Ba2CuO2Br (R-3m): theory against experiment

Volume
- calculated, MACE-MPA-0 (machine-learned potential): 27.2 Å³/atom
- calculated, PBE: 26.64 Å³/atom
- calculated, HSEsol: 25.21 Å³/atom
- calculated, PBEsol: 25.25 Å³/atom
- calculated, optB86b-vdW: 25.74 Å³/atom
- calculated, HSE06: 26.15 Å³/atom
- calculated, MACE-MPA-0+D3(BJ) (machine-learned potential): 26.37 Å³/atom
- calculated, r²SCAN+rVV10: 25.67 Å³/atom
- calculated, r2SCAN: 26.13 Å³/atom
- calculated, vdW-DF2: 27.94 Å³/atom
- calculated, PBEsol+U: 25.1 Å³/atom
- calculated, PBE+U: 26.33 Å³/atom
- calculated, PET-OMAD-S (machine-learned potential): 25.51 Å³/atom
- calculated, LDA: 24.62 Å³/atom
- measured: 25.94 Å³/atom (diffraction)

Lattice constant a
- calculated, r2SCAN: 4.302 Å
- calculated, LDA: 4.236 Å
- calculated, PBEsol: 4.278 Å
- measured: 4.281 Å (diffraction)

Lattice constant c
- calculated, LDA: 28.52 Å
- calculated, PBEsol: 29 Å
- calculated, r2SCAN: 29.33 Å
- measured: 29.417 Å (diffraction)